| compound | space group | case | method | remark | result | lab value |
|---|---|---|---|---|---|---|
| K27Li5Si32 | R3 | no spin | r²SCAN+rVV10 | - | V/N 30 Å^3/atom | - |
| Cu3Mg2SbO6 | C2/m | - | the study of doping limits (r²SCAN+rVV10, against HSE06's band edges) | - | p-type pinning level E_pin − E_VBM -0.82 eV | - |
| Mg2Al2Te2SeS2 | P-3m1 | - | r²SCAN+rVV10 | - | net magnetic moment μ 0.0 μB per atom | - |
| Ba6Ag5 | Immm | - | r2SCAN | - | compression modulus 22 GPa | - |
| CsGa(SeO4)2 | R-3 | - | r²SCAN+rVV10 | - | net magnetic moment μ 0.0 μB per atom | - |
| InAlSiS4 | I222 | - | r2SCAN | - | G-modulus 13 GPa; elastic modulus 33 GPa | - |
| CsThIr4Ge4 | P4mm | - | r2SCAN | - | theoretical density 10.72 g/cc; formation energy ΔEcp relative to the most competing phases 122 meV/atom; cohesive energy 5.55 eV atom⁻¹; total density of states (TDOS) at EF 0.61 per eV per atom | - |
| MgB2C2 | Pnnm | - | r2SCAN | - | formation energy from the elements -0.2 eV atom⁻¹ | - |
| CsAlO(TeO3) | Pna21 | (011)-oriented surface | r2SCAN | may be polar | E_surf 0.6 J/m2 | - |
| CuGaTeSe | I212121 | - | r²SCAN+rVV10 | - | calculated band gap 0.6 eV | CuGaTeSe (I-42d): band gap = 1.4 eV (film, optical transmittance and reflectance) |
| Sr2LaV2O7 | I4/mmm | - | r2SCAN | - | formation energy from the elements -3.2 eV atom⁻¹ | - |
| SrCN2 | Pnnm | - | r2SCAN | - | formation energy from the elements -1.0 eV atom⁻¹ | SrCN2 (phase not stated): formation enthalpy = -72.5 kcal/mol (298 K) |